DFT results

hexagonal K$_4$Au$_2$O [P$\bar{6}$2m]; r2SCAN; average volume per atom 30.7 Å3/atom
tetragonal Li$_2$OsF$_5$ [I422]; r2SCAN; average volume per atom 14.4 Å3/atom
orthorhombic CsCu$_2$Cl$_3$ [Cmcm]; HSEsol; average volume per atom 25.9 Å3/atom; vs measured: volume = 26.32 Å³/atom (diffraction)
K2ReI6 [Fm-3m]; PBE; average volume per atom 42.0 Å3/atom; vs measured: K2ReI6 (Pc): volume = 38.75 Å³/atom (295 K, diffraction)
cubic BaRhSn [P2$_1$3]; r2SCAN; average volume per atom 30.0 Å3/atom
trigonal V$_2$O$_5$ [P$\bar{3}$m1]; r2SCAN; average volume per atom 19.2 Å3/atom; vs measured: V2O5 (Pmmn): volume = 12.80 Å³/atom (292 K, diffraction)
Li5PS [P63/mmc]; r²SCAN+rVV10; average volume per atom 15.0 Å3/atom
orthorhombic NaAuTl [Cmcm]; PBE0; average volume per atom 23.5 Å3/atom
orthorhombic Hg$_2$SnSe$_4$ [Pmn2$_1$]; r2SCAN; average volume per atom 29.6 Å3/atom; vs measured: Hg2SnSe4 (I-4): volume = 27.55 Å³/atom (diffraction)
CsK2Cu3As2 [R-3m]; PBE; average volume per atom 27.0 Å3/atom
tetragonal Cs$_2$AgBr$_4$ [P4/mmm]; r²SCAN+rVV10; average volume per atom 41.6 Å3/atom
tetragonal Rb$_2$NaPdF$_6$ [I4/mmm]; r2SCAN; average volume per atom 15.6 Å3/atom
tetragonal BaAgGe$_3$ [I4mm]; r2SCAN; average volume per atom 23.1 Å3/atom
tetragonal MnFeCo$_2$ [P4/mmm]; r2SCAN; average volume per atom 11.5 Å3/atom
monoclinic Y$_2$MnIrO$_6$ [P2$_1$/c]; r2SCAN; average volume per atom 11.4 Å3/atom
cubic TlNiCl$_3$ [Pm$\bar{3}$m]; r²SCAN+U; average volume per atom 22.7 Å3/atom
hexagonal Gd$_4$Pt$_5$ [P$\bar{6}$2m]; PBE; average volume per atom 21.8 Å3/atom
LuGa2 [Imma]; r2SCAN; average volume per atom 19.0 Å3/atom
rhombohedral Na$_3$BO$_3$ [R$\bar{3}$c]; r2SCAN; average volume per atom 12.1 Å3/atom; vs measured: Na3BO3 (P21/c): volume = 12.18 Å³/atom (diffraction)
hexagonal KVBr$_3$ [P6$_3$/mmc]; r²SCAN+U+rVV10; average volume per atom 28.9 Å3/atom
monoclinic La$_2$CoMnO$_6$; r2SCAN; average volume per atom 11.7 Å3/atom
tetragonal VMo$_2$B$_2$ [P4/mbm]; r2SCAN; average volume per atom 10.8 Å3/atom
tetragonal LiNi$_5$O$_5$F [P4/mmm]; r²SCAN+U; average volume per atom 9.1 Å3/atom
rhombohedral LiMoO$_2$ [R$\bar{3}$m]; r²SCAN+U; average volume per atom 10.1 Å3/atom